Q: What does DFT-PBEsol give for R-Nb$_{2}$O$_{5}$ (C2/m)?
A: The cell length a is 12.87 Å, the lattice constant b is 3.818 Å, the c-axis lattice parameter is 3.949 Å, the mass density is 4.548 g cm⁻³, the nearest-neighbor distance averaged over all atoms is 1.861 Å and the β (conventional cell) is 90.66 degrees.
Measurements on Nb2O5 (phase not stated) find a density of 4.47 g/cm³ (given as specific gravity).

Q: What does DFT-PBEsol give for SiSn (I-4m2)?
A: The electronic density of states near the Fermi level (within about 0.2 eV) is 0.419 states/eV per atom and the average Fermi velocity is 12.10 10⁵ m/s.

Q: What does rVV10 give for SnO (Pmn21)?
A: The mean atomic volume is 19.6 Å³/atom.
When SnO (P4/nmm) is measured, the volume is 18.13 Å³/atom (296 K, diffraction).

Q: What does DFT-r2SCAN give for CdS (P6$_{3}$mc) (in the CdSe lattice)?
A: The B$_{0}$ is 32 GPa.
Experimentally, unstrained CdS (wurtzite, P63mc) has a bulk modulus of 62.6 GPa.